DFT results

Compound  Space group  Case  Method  Remark  Result  measured
RbTaP2O8  C2/m, #12  +0.5% uniaxial strain along [001]  HSE06  doubtful  hole effective mass (harmonic mean over directions) 3.552 m₀  -
CaCuBi  Pnma, #62  -  HSE06  -  computed bandgap energy 0.00 eV  -
Pb2Zn2SeTe3  Pmm2, #25  -  TASK  -  computed bandgap energy 0.00 eV  -
C6H16CoN10O8  P-1, #2  +3.6% biaxial strain in the (001) plane  r2SCAN+D3(BJ)  -  maximum atom-resolved spin moment 2.677 μB  -
Cr2N (chromium heminitride)  P4_2/mnm, #136  -  HSE06  -  computed bandgap energy 0.00 eV  Cr2N (P-31m): band gap 0 eV (metallic, no gap)
AsSb  P6_3/mmc, #194  -  LDA  doubtful: it includes the strain energy of another functional's geometry  relative energy vs. the C2/m polymorph 113.9 meV per atom  -
Co5PdNi2  R3m, #160  at 15 GPa  PBEsol  -  volume strain εV -5.482 %  -
K2Li2HfSe4  C2/m, #12  -  HSE06  -  computed bandgap energy 1.90 eV  -
A15 V3Au  Pm-3n  -0.5% uniaxial strain along [001]  r²SCAN  -  average volume per atom 14.2 Å³ per atom  unstrained V3Au (Pm-3m): volume 15.57 Å³/atom (diffraction)
MnGe  P213  -  PBEsol  -  average volume per atom 12.8 Å³ per atom  -
Bi4Ge3O12 (BGO)  I4/mmm, #139  -  TASK  -  absorption edge at α = 10 μm⁻¹ 4.881 eV; reflectance (589 nm) 15.10 %; real refractive index (589 nm) 2.271; Im(ñ) at 589 nm 0.000; real refractive index (193 nm) 2.808; Im(ñ) at 193 nm 1.445  Bi4Ge3O12 (phase not stated): refractive index 2.15 (single crystal, scintillator)
PtTi  P2_13, #198  -  r²SCAN  -  average volume per atom 16.1 Å³ per atom  PtTi (Pm-3m): volume 16.26 Å³/atom (diffraction)
KNa2AgO2  I4/mmm  -  MS0  -  formation energy from the elements -1.09 eV atom⁻¹  -
SrReF6  R-3m, #166  -  PBEsol+SOC  -  maximum atom-resolved spin moment 2.366 μB; maximum on-site orbital magnetic moment (absolute value) 0.112 μB  -
ZrTaBSn  P3m1  -  r²SCAN  -  density of states within about 0.4 eV of the Fermi energy 0.384 states/eV per atom  -
Ba2PtCuSb2  P-6m2, #187  -  MACE-MPA-0 (machine-learned potential)  -  modulus of rigidity (Hill average) 25.99 GPa; Hill-averaged Young's modulus 66.30 GPa; C11 103.7 GPa; C12 52.49 GPa; C13 24.54 GPa; C33 60.38 GPa  -
Ga3N2P  R32, #155  -  r²SCAN  -  computed bandgap energy 2.10 eV  -
RaAgSF  P4/nmm, #129  -  PBEsol  -  bulk modulus 59 GPa  -
magnetite (ferrosoferric oxide)  Fd-3m, #227  +4.5% shear strain between [110] and [001]  PBEsol  -  magnetic moment per atom 0.57 Bohr magnetons per atom  unstrained Fe3O4 (inverse spinel, Fd-3m): saturation moment per atom 0.586 μB (low temperature)
RhCu3  I4/mmm, #139  -  PBEsol  -  density of states within about 0.2 eV of the Fermi energy 0.702 states/eV per atom; avg. Fermi velocity vF 2.208 10⁵ m/s  -
TiPtS4  P-3m1, #164  -  rev-vdW-DF2  -  average volume per atom 18.9 Å³ per atom  -
CaB2Se4  Cccm  on the lattice of CaB2S4  DSH  -  computed bandgap energy 2.17 eV  -
Pb2ZnS2Se  Cmc2_1, #36  -1.5% biaxial strain in the (001) plane, other dimensions held  GLLB-SC  -  computed minimum vertical band gap 2.446 eV  -
Li3MgV2Pd18  I4mm, #107  -  r2SCAN+rVV10  -  density of states within about 0.4 eV of the Fermi energy 0.904 states/eV per atom; spin polarization ratio near the Fermi energy 20.85 %; maximum atom-resolved spin moment 1.695 μB  -